Computed values

When a (100) film of RhPt5 (about 10 Å thick, with Ni for the outermost Pt) is calculated with HSE, the computed band gap is 0.00 eV.
We ran optB88-vdW on tetragonal ZrTaSi (P4/nmm) and found that its computed band gap is 0.00 eV.
When MgSbAs (Cmc21) is calculated with HSE, the computed band gap is 0.00 eV.
When the (11-20) facet of rhombohedral Ti3VCN3 (R3m) (5.9 Å slab) is calculated with HSE, the computed band gap is 0.00 eV.
When monoclinic Tl2ZrCl4Br2 (C2/m) is calculated with HISS, the computed band gap is 4.66 eV.
When the (101) surface of delta′-Ti2N (I41/amd) (14.9 Å film) is calculated with HSE, the computed band gap is 0.00 eV.
When the (11-20) surface of BaPdAg2 (R-3m) (4.6 Å film) is calculated with HSE, the computed band gap is 0.00 eV.
When the (11-20) facet of rhombohedral Ba2ZnAl (R3m) (8.9 Å slab) is calculated with r2SCAN+SOC, the computed band gap is 0.00 eV.
We ran HSE on tetragonal Ta4VMo (I4/mmm) and found that its computed band gap is 0.00 eV.
When the (11-20) surface of Y2TeS (R3m) (7.9 Å film) is calculated with HSE, the computed band gap is 0.00 eV.
We ran HSE on the (0001) facet of hexagonal Ag3ZnIn3 (P6_3/mmc) (4.5 Å slab) and found that its computed band gap is 0.00 eV.
When NbWMo2C2 (P21) is calculated with HSE, the computed band gap is 0.00 eV.
We ran HSE on Pd6ZnIn5 (C2/m) and found that its computed band gap is 0.00 eV.
When trigonal Mg2MnI6 (P-31m) is calculated with r²SCAN, the computed band gap is 2.66 eV.
We ran HSE12s on the (100) surface of Sr2TiO3F2 (P4/nmm) (5.6 Å film) and found that its computed band gap is 4.84 eV. Experimentally, bulk Sr2TiO3F2 (P4/nmm) has a band gap of 3.36 eV (powder, 295 K, diffuse reflectance).
When hexagonal TaNiGa (P-62m) is calculated with HISS, the computed band gap is 0.00 eV.